crystal	symmetry	system	functional	result	lab value
Ba2SiN2Cl2	C2/m	-	PBE	Hill-averaged shear modulus GH 12.66 GPa; isotropic Young's modulus in the Voigt–Reuss–Hill (VRH) scheme 33.52 GPa; ν (Hill average) 0.323; polycrystalline longitudinal elastic wave velocity vl 3.693 km s⁻¹; aggregate shear-wave velocity VS 1.887 km s⁻¹	-
SrCdO2	R-3m	on the lattice of SrCaO2	SevenNet-l3i5 (machine-learned potential)	Hill-averaged shear modulus GH 26.32 GPa; isotropic Young's modulus in the Voigt–Reuss–Hill (VRH) scheme 71.52 GPa; elastic stiffness constant C11 135.9 GPa; elastic stiffness constant C12 71.40 GPa; elastic stiffness constant C13 47.74 GPa; elastic stiffness constant C33 153.8 GPa	-
IrCo5MoW	Amm2, No. 38	-	PET-OMat-S (machine-learned potential)	Hill-averaged shear modulus GH 133.1 GPa; isotropic Young's modulus in the Voigt–Reuss–Hill (VRH) scheme 340.2 GPa; ν (Hill average) 0.278; polycrystalline longitudinal elastic wave velocity vl 5.746 km s⁻¹; aggregate shear-wave velocity VS 3.187 km s⁻¹; Debye temperature from elastic wave velocities 459.8 K	-
CaF2-type CoSi2	-	-	GFN1-xTB (tight binding)	Hill-averaged shear modulus GH 43.85 GPa; isotropic Young's modulus in the Voigt–Reuss–Hill (VRH) scheme 121.3 GPa; elastic stiffness constant C11 217.0 GPa; elastic stiffness constant C12 151.4 GPa; elastic stiffness constant C44 53.24 GPa	Young's modulus = 160 GPa, C11 = 225 GPa (single crystal, 298 K, ultrasonic), C12 = 138 GPa (single crystal, 298 K, ultrasonic), C44 = 84 GPa (single crystal, 298 K, ultrasonic)
wurtzite GaP	-	-	GFN1-xTB (tight binding)	Hill-averaged shear modulus GH 38.60 GPa; isotropic Young's modulus in the Voigt–Reuss–Hill (VRH) scheme 97.64 GPa; elastic stiffness constant C11 125.1 GPa; elastic stiffness constant C12 47.26 GPa; elastic stiffness constant C13 32.74 GPa; elastic stiffness constant C33 146.6 GPa	GaP (F-43m): shear modulus = 55.3 GPa (isotropic average of measured elastic constants), Young's modulus = 140 GPa
WO3	Pm-3m, No. 221	-	PET-OMAD-S (machine-learned potential)	Hill-averaged shear modulus GH 125.1 GPa; isotropic Young's modulus in the Voigt–Reuss–Hill (VRH) scheme 318.5 GPa; elastic stiffness constant C11 614.5 GPa; elastic stiffness constant C12 43.63 GPa; elastic stiffness constant C44 66.59 GPa	-
wurtzite ZnTe	P63mc, No. 186	-	PBEsol+D3	Hill-averaged shear modulus GH 23.73 GPa; isotropic Young's modulus in the Voigt–Reuss–Hill (VRH) scheme 62.20 GPa; elastic stiffness constant C11 88.57 GPa; elastic stiffness constant C12 42.10 GPa; elastic stiffness constant C13 31.20 GPa	ZnTe (F-43m): shear modulus = 23.5 GPa; ZnTe (zincblende, F-43m): Young's modulus = 64 GPa (isotropic polycrystal average)
Cu2AgPt	P2, No. 3	-	MACE-MPA-0 (machine-learned potential)	Hill-averaged shear modulus GH 44.52 GPa; isotropic Young's modulus in the Voigt–Reuss–Hill (VRH) scheme 121.0 GPa; ν (Hill average) 0.359; polycrystalline longitudinal elastic wave velocity vl 4.053 km s⁻¹; aggregate shear-wave velocity VS 1.900 km s⁻¹; Debye temperature from elastic wave velocities 261.3 K	-
TaLaSr2P4	C2/m, No. 12	-	MACE-MPA-0 (machine-learned potential)	Hill-averaged shear modulus GH 37.31 GPa; isotropic Young's modulus in the Voigt–Reuss–Hill (VRH) scheme 94.00 GPa; ν (Hill average) 0.260; polycrystalline longitudinal elastic wave velocity vl 4.697 km s⁻¹; aggregate shear-wave velocity VS 2.676 km s⁻¹; Debye temperature from elastic wave velocities 304.2 K	-
In2Pd3PCl	R3m, No. 160	-	SevenNet-l3i5 (machine-learned potential)	Hill-averaged shear modulus GH 19.24 GPa; isotropic Young's modulus in the Voigt–Reuss–Hill (VRH) scheme 52.47 GPa; elastic stiffness constant C11 97.46 GPa; elastic stiffness constant C12 52.41 GPa; elastic stiffness constant C13 42.26 GPa; elastic stiffness constant C33 107.7 GPa	-
ordered Y3Sc0.5Ga0.5N4	C2/m, No. 12	-	PET-OMat-S (machine-learned potential)	Hill-averaged shear modulus GH 93.27 GPa; isotropic Young's modulus in the Voigt–Reuss–Hill (VRH) scheme 233.6 GPa; ν (Hill average) 0.252; polycrystalline longitudinal elastic wave velocity vl 7.005 km s⁻¹; aggregate shear-wave velocity VS 4.033 km s⁻¹; Debye temperature from elastic wave velocities 556.4 K	-
GaIn2Sb3	P3m1, No. 156	-	PET-OMat-S+D3(BJ) (machine-learned potential)	Hill-averaged shear modulus GH 19.46 GPa; isotropic Young's modulus in the Voigt–Reuss–Hill (VRH) scheme 50.89 GPa; elastic stiffness constant C11 74.05 GPa; elastic stiffness constant C12 32.46 GPa; elastic stiffness constant C13 25.73 GPa; elastic stiffness constant C33 81.52 GPa	-